First-principles data

compound	symmetry	case	functional	atomic volume [Å³ per atom]	experiment
In2Al4N3Sb3	P3m1, #156	-	r²SCAN-L	20.8	-
MoSnO4	P213, #198	+3% equibiaxial strain in (001)	PET-OMat-S (machine-learned potential)	19.0	-
Al4CuIr	I422, #97	-	DFT-PBEsol	15.0	-
Al6As5N	P31m	-	PET-OMAD-S (machine-learned potential)	20.1	-
CuAg3Si2Se6	P1	at 0.5 GPa	PET-MAD-S 1.6 (machine-learned potential)	23.3	-
ScNi4Ga	F-43m, #216	-	WC	12.5	-
Mg3STe2	P-3m1, #164	-	DFT-PBEsol	22.8	-
InB3P2As2	Cm, #8	-	PET-OMAD-S (machine-learned potential)	15.5	-
Sn3Si5	I-42m, #121	-	GFN1-xTB (tight binding)	25.5	-
ZrPtS3Te	P3m1, #156	-0.5% equibiaxial strain in (0001)	r²SCAN+D3(BJ)	22.7	-
Cu2InGaSeS3	Cm, #8	-	PET-OMat-S (machine-learned potential)	21.2	-
SrHg3Ga	I4mm, #107	-1.5% uniaxial deformation along [100]	HSEsol	24.3	-
Ga2Te5	Cmc21, #36	-	PET-OMat-S+D3(BJ) (machine-learned potential)	31.0	-
CaTiF6	Fm-3m, #225	-	r²SCAN+D3(BJ)-ATM	17.4	CaTiF6 (R-3m): volume = 16.99 Å³/atom (diffraction)
MoPt3	I4/mmm, #139	-	DFT (LDA)	14.7	-
hexagonal NbB2	-	-	DFT-PBEsol	9.1	-